Computed values

We ran r²SCAN on Ba1 Ir1 K2 O4 [No. 119] (-2% biaxial strain in the (001) plane) and found that its V/N is 17.1 Å³/atom. We ran GGA-PBEsol on AlHfTaO6 [P42nm] and found that its V/N is 11.0 Å³/atom. When Ta3NbMo2 [I4/mmm] is calculated with r²SCAN, the V/N is 17.1 Å³/atom. When Al2 C5 Cr1 Mo2 [No. 160] is calculated with r²SCAN, the V/N is 9.8 Å³/atom. We ran r²SCAN on Ag4Co3IrTe8 [R-3m] (-3% biaxial strain in the (0001) plane) and found that its V/N is 24.5 Å³/atom. We ran GGA-PBEsol on Ba3 Ge1 O1 [No. 221] and found that its V/N is 29.8 Å³/atom. We ran SevenNet-l3i5 (machine-learned potential) on LaBi2 [Cmmm] and found that its V/N is 32.6 Å³/atom. When Ta8Mo [I4/mmm] is calculated with GGA-PBEsol, the V/N is 17.4 Å³/atom. When LaRuC2 [P41] is calculated with GGA-PBEsol, the V/N is 14.6 Å³/atom. When Mn5 Mo2 [No. 139] is calculated with r²SCAN (remark: doubtful), the V/N is 14.6 Å³/atom. When wurtzite MgTe [No. 186] is calculated with PET-OMat-S+D3(BJ) (machine-learned potential), the V/N is 33.0 Å³/atom. In experiments on it, the volume is 33.00 Å³/atom (diffraction). When Br6 Cs2 Hg1 Pd1 [No. 139] (-2% uniaxial strain along [100]) is calculated with PET-OMat-S (machine-learned potential), the V/N is 36.5 Å³/atom.